{"formula": "rhodium oxyhydroxide", "sg": "Pmn2₁", "xc": "r2SCAN+D4", "magnetization M [μB/atom]": 0.00}
{"formula": "MgPb₅", "sg": "P4/mmm", "case": "nonmagnetic calculation", "xc": "DFT (r2SCAN)", "D_calc [g/cm^3]": 9.97, "cohesive energy per atom [eV/atom]": 2.65, "total density of states (TDOS) at E_F [per eV per atom]": 0.47}
{"formula": "Bi₂Cd₂Se₅", "sg": "P-3m1", "xc": "a Pourbaix diagram (r2SCAN+rVV10, with tabulated energies of ions and oxides)", "worst-case fractional loss of atoms except O and H by dissolution or volatilisation at pH 7 for potentials from −0.7 to 0.7 V [%]": 67, "volume ratio of oxygen-containing solid products to the parent phase at its least stable potential between −0.7 and 0.7 V at pH 7": 0.0, "worst-case Pourbaix instability (pH = 7, E = −0.7 to 0.7 V) [eV/atom]": 0.60}
{"formula": "Al₃CuGe₂Y₃", "sg": "P-62m", "xc": "DFT (r2SCAN)", "D_calc [g/cm^3]": 5.23, "decomposition energy (negative if stable) [meV atom⁻¹]": -23, "cohesive energy per atom [eV/atom]": 4.59, "total density of states (TDOS) at E_F [per eV per atom]": 0.38}
{"formula": "F₆InNi", "sg": "P-1", "xc": "r2SCAN+U", "D_calc [g/cm^3]": 4.83, "decomposition energy (negative if stable) [meV atom⁻¹]": 23}
{"formula": "MgF₂·5H₂O", "sg": "C2/c", "xc": "DFT (r2SCAN)", "ε_elec from r2SCAN": 1.96}
{"formula": "HScSe₂", "sg": "Cmc2₁", "xc": "hybrid DFT (HSE06)", "calculated min. direct gap [eV]": 2.18}
{"formula": "LiOsO3", "sg": "R-3", "xc": "DFT (r2SCAN)", "E_form [eV/atom]": -1.45}